Calculated properties

Task: estimate the DFT-PBEsol result for N-niobium pentoxide (biaxially strained by +1.5% in the (100) plane) (remark: without LO-TO splitting).
Answer: maximum zone-center phonon frequency (no LO-TO splitting) 990 cm^-1
In experiments on unstrained Nb2O5 (H, P2/m), the highest zone-centre phonon is 995 cm⁻¹ (298 K).

Q: What does rVV10 give for C2ZnN2 (space group I-42d, no. 122) (using the C2HgN2 cell parameters)?
A: The theoretical band gap is 5.20 eV.

Q: What does optB88-vdW give for SrLaCuS3 (space group Cmcm, no. 63) (uniaxial [010] strain of -1.6%)?
A: The theoretical minimum vertical band gap is 1.640 eV.
Experimentally, unstrained SrLaCuS3 (alloy, Pnma) has a band gap of 1.86 eV (diffuse reflectance).

Q: What does DFT-HSE06 give for SrMg2Sb2O8 (space group R-3, no. 148)?
A: The theoretical band gap is 3.74 eV.